DFT results

InCrO2 [R-3m], +1% biaxial strain in the (11-20) plane
functional: PBEsol
calculated bandgap energy: 0.00 eV

Ga4InP2As3 [R3m, #160]
functional: HSE12
calculated bandgap energy: 1.69 eV

AlZn2Sc [P4/mmm, #123]
functional: HSE06
calculated bandgap energy: 0.00 eV

rutile TiO2 [P42/mnm], +5.4% shear strain between [110] and [001]
functional: PBEsol
calculated bandgap energy: 1.83 eV
lab value: unstrained TiO2 (rutile, P42/mnm): band gap = 3.05 eV (crystalline)

Be2SnSiP4 [I-4], +3% biaxial strain in the (001) plane
functional: M06-SX
calculated bandgap energy: 1.84 eV

Sc3C2 [P-3m1]
functional: HISS
calculated bandgap energy: 0.00 eV

V4InC2As [P-6m2]
functional: HSE06
calculated bandgap energy: 0.00 eV

gamma-GaSe
functional: HSE06+D3
calculated bandgap energy: 1.90 eV
lab value: band gap = 2.0 eV

TiTa2ZrB4 [Pmm2, #25]
functional: HISS+SOC
calculated bandgap energy: 0.00 eV

K2ThI6 [P-31m]
functional: RS-DDH
calculated bandgap energy: 5.38 eV

δ′-NbN [P63/mmc, #194], +1.5% strain along [1-100], no Poisson relaxation
functional: HSE06
calculated bandgap energy: 0.00 eV
lab value: unstrained NbN (Fm-3m): band gap = 0 eV (a metal, no gap)

SiO2 [Ibam]
functional: DD-RSH-CAM
calculated bandgap energy: 10.83 eV
lab value: SiO2 (α-quartz, P3121): band gap = 8.9 eV

GeSb2Se4 [R-3m, #166], at 0.5 GPa
functional: HISS+SOC
calculated bandgap energy: 0.37 eV

In2LaNaI6 [R3, #146]
functional: DD-RSH-CAM
calculated bandgap energy: 4.02 eV

Si [C2/m], +4.5% biaxial strain in the (001) plane, other dimensions held
functional: MGGAC
calculated bandgap energy: 0.74 eV
lab value: unstrained Si (Fd-3m): band gap = 1.11 eV (300 K)

Sb4AlNAs4 [I-4, #82], +0.5% [110] uniaxial strain
functional: HSE06
remark: doubtful
calculated bandgap energy: 0.31 eV

SnPb3Te4 [R-3m, #166]
functional: BEEF-vdW
calculated bandgap energy: 0.67 eV

Al5C3N [P63mc, #186], +1% [11-20] uniaxial strain
functional: PBEsol
calculated bandgap energy: 0.62 eV
lab value: unstrained Al5C3N (alloy, P63/mmc): band gap = 2.2 eV

NiIr2Si6 [P-3m1, #164], in the Co2NiSi6 lattice
functional: HSE06
calculated bandgap energy: 0.00 eV

Al4NAs2P [I-4, #82]
functional: evGW0@r2SCAN
calculated bandgap energy: 1.82 eV

Ir2GeSb [Pmc21, #26]
functional: optB86b-vdW
calculated bandgap energy: 0.00 eV

chalcopyrite MgGeP2
functional: M11
calculated bandgap energy: 5.95 eV
lab value: MgGeP2 (sphalerite, F-43m): band gap = 2.0 eV

Cd3MgS3Se [P3m1, #156], ε_biax = -2.4% in the (0001) plane
functional: HSE06
calculated bandgap energy: 1.92 eV

Ga3AlZn4La2 [C222, #21]
functional: HSE06
calculated bandgap energy: 0.00 eV